1. Cs2PdI2F4 [#12], uniaxially strained by -0.5% along [010]: PBE (remark: doubtful: the cell may not be fully relaxed) mean transverse strain 0.156 %
2. Hf2TiS3Se3 [P3m1], +1.2% biaxial strain in the (0001) plane: r²SCAN0 computed smallest direct gap 1.819 eV
3. AgVTe$_2$ [R-3m]: SCAN (remark: not the ground state; doubtful: it includes the strain energy of another functional's geometry) formation energy -0.21 eV per atom
4. YAl$_3$N$_4$ [R-3m]: MACE-MPA-0 (machine-learned potential) volume 10.0 Å³ per atom
5. Ag$_2$CdIn [Pmm2]: LDA (remark: doubtful: it includes the strain energy of another functional's geometry) formation energy 0.00 eV per atom
6. Zn$_2$TiSnO$_6$ [C2/m]: PBE lowest optical phonon at the zone centre (negative if imaginary) -191.6 cm⁻¹
7. In$_5$Al$_2$P$_2$As$_5$ [R3m]: LDA computed smallest direct gap 0.189 eV
8. CaMgFeH$_6$ [F-43m], (110) biaxial strain, ε = -0.75%: GW (G0W0 from PBE) computed band gap 2.64 eV
9. InGaO$_3$ II: SevenNet-0 (machine-learned potential) (remark: without LO-TO splitting) highest zone-center phonon 603 cm⁻¹
10. CoNiO$_2$ [R-3m]: PBEsol density of states within about 0.2 eV of the Fermi level 0.676 states/eV per atom, mean Fermi velocity 1.315 10⁵ m/s, spin polarisation near the Fermi level -98.79 %, largest spin moment on one atom 2.372 μB
11. InAlN$_2$ [P3m1], (0001) biaxial strain, ε = +1%: RPBE+D3 electron effective mass 0.16 electron masses
12. ZrTiGe$_2$Si$_2$ [C2], (001) biaxial strain, ε = +3%: LDA (VWN) density of states within about 0.2 eV of the Fermi level 0.363 states/eV per atom
13. MnCoNi2 [Pmmm], -2.4% uniaxial strain along [100]: PBEsol density of states within about 0.4 eV of the Fermi level 1.290 states/eV per atom, largest spin moment on one atom 2.767 μB, energy relative to the unstrained cell 6.029 meV/atom, uniaxial stress, positive in tension -7.668 GPa
14. rock salt GeS [Fm-3m]: r2SCAN formation energy -0.15 eV per atom; vs expt.: GeS (Pnma): formation enthalpy -17 kcal/mol, or -0.369 eV/atom (298 K)
15. full-Heusler AlTaRu$_2$: AM05+SOC computed band gap 0.00 eV
16. spinel CdGa2O4 [Fd-3m]: LDA computed smallest direct gap 1.869 eV; vs expt.: band gap 3.5 eV (powder, diffuse reflectance)